* hexagonal Nb3CN2 (P63/mcm), compare: mixture: DFT (PBE) DFT-PBE atomic volume 10.87 A^3/atom, formation energy (DFT-PBE) -0.917 eV/atom
* monoclinic LuZrNS2 (P21/c), compare: mixture: DFT (PBE) DFT-PBE atomic volume 18.01 A^3/atom, formation energy (DFT-PBE) -1.783 eV/atom
* Ca3WO6 (P21/c), compare: structure: DFT (PBE) DFT-PBE atomic volume 13.16 A^3/atom, formation energy (DFT-PBE) -2.812 eV/atom; vs lab value: volume = 12.91 Å³/atom (diffraction), formation enthalpy = -2933 kJ/mol (298 K)
* tetragonal Ir3Si (I4/mcm), compare: mixture: DFT (PBE) DFT-PBE atomic volume 13.99 A^3/atom, formation energy (DFT-PBE) -0.373 eV/atom; vs lab value: formation enthalpy = -36.7 kcal/mol, or -0.398 eV/atom (298 K)
* MgZnTi2O6 (R3), compare: mixture: DFT (PBE) DFT-PBE atomic volume 10.58 A^3/atom, formation energy (DFT-PBE) -2.665 eV/atom
* cubic MnNiSn (F-43m), compare: mixture: DFT (PBE) DFT-PBE atomic volume 17.06 A^3/atom, formation energy (DFT-PBE) -0.049 eV/atom, largest local magnetic moment in PBE 3.38 μ_B
* α-bismuth trifluoride, compare: structure: DFT (PBE) DFT-PBE atomic volume 12.11 A^3/atom, formation energy (DFT-PBE) -2.148 eV/atom; vs lab value: volume = 12.10 Å³/atom (295 K, diffraction), formation enthalpy = -910.4 kJ/mol, or -2.359 eV/atom (cubic, 298 K)
* Ti2RhIrBi2 (P-4m2), compare: mixture: DFT (PBE) DFT-PBE atomic volume 20.77 A^3/atom, formation energy (DFT-PBE) -0.472 eV/atom
* BeB2C2 (Pmmn), compare: mixture: DFT (PBE) DFT-PBE atomic volume 7.83 A^3/atom, formation energy (DFT-PBE) -0.097 eV/atom
* orthorhombic Li7Rh (Pmna), compare: mixture: DFT (PBE) DFT-PBE atomic volume 16.00 A^3/atom, formation energy (DFT-PBE) -0.037 eV/atom
* KAuO2 (Immm), compare: structure: DFT (PBE) DFT-PBE atomic volume 20.66 A^3/atom, formation energy (DFT-PBE) -0.820 eV/atom; vs lab value: KAuO2 (Pmmm): volume = 15.75 Å³/atom (diffraction)
* La2Rh3Ge5 (Ibam), compare: mixture: DFT (PBE) DFT-PBE atomic volume 19.17 A^3/atom, formation energy (DFT-PBE) -0.837 eV/atom
* tetragonal Tb2NiSb4 (P-4m2), compare: elements: DFT (PBE) (remark: 4f levels left out) DFT-PBE atomic volume 25.23 A^3/atom, formation energy (DFT-PBE) -0.751 eV/atom
* rhombohedral zirconium oxysulfide (R-3m), compare: structure: DFT (PBE) DFT-PBE atomic volume 18.92 A^3/atom, formation energy (DFT-PBE) -2.452 eV/atom; vs lab value: ZrOS (P213): volume = 15.40 Å³/atom (diffraction)
* cubic SmBi3 (Pm-3m), compare: mixture: DFT (PBE) (remark: 4f levels left out) DFT-PBE atomic volume 30.91 A^3/atom, formation energy (DFT-PBE) -0.411 eV/atom
* tetragonal rubidium tetrachloroplatinate (P4/mmm), compare: mixture: DFT (PBE) DFT-PBE atomic volume 34.44 A^3/atom, formation energy (DFT-PBE) -1.397 eV/atom
* orthorhombic ZrCuZn (Imma), compare: structure: DFT (PBE) DFT-PBE atomic volume 16.15 A^3/atom, formation energy (DFT-PBE) -0.207 eV/atom, largest local magnetic moment in PBE 0.59 μ_B
* CaHfF6 (Fm-3m), compare: unasked: DFT (PBE) DFT-PBE atomic volume 19.81 A^3/atom, formation energy (DFT-PBE) -3.871 eV/atom
* triclinic InHf2NbO8 (P1), compare: mixture: DFT (PBE) DFT-PBE atomic volume 11.96 A^3/atom, formation energy (DFT-PBE) -2.805 eV/atom
* cubic LiPd2Si (Fm-3m), compare: mixture: DFT (PBE) DFT-PBE atomic volume 13.17 A^3/atom, formation energy (DFT-PBE) -0.691 eV/atom
* tetragonal potassium ozonide (I4/mcm), compare: mixture: DFT (PBE) DFT-PBE atomic volume 17.71 A^3/atom, formation energy (DFT-PBE) -0.639 eV/atom, largest local magnetic moment in PBE 0.28 μ_B; vs lab value: volume = 16.64 Å³/atom (253 K, diffraction), formation enthalpy = -62.2 kcal/mol (298 K)
* tetragonal MnHf3N3 (P4/mmm), compare: mixture: DFT (PBE) DFT-PBE atomic volume 11.91 A^3/atom, formation energy (DFT-PBE) -1.435 eV/atom, largest local magnetic moment in PBE 0.62 μ_B
* CuNbO3 (C2/m), compare: unasked: DFT (PBE) DFT-PBE atomic volume 14.49 A^3/atom, formation energy (DFT-PBE) -1.963 eV/atom; vs lab value: volume = 13.54 Å³/atom (diffraction)
* rhombohedral Ta3WC3 (R3m), compare: mixture: DFT (PBE) DFT-PBE atomic volume 12.13 A^3/atom, formation energy (DFT-PBE) -0.488 eV/atom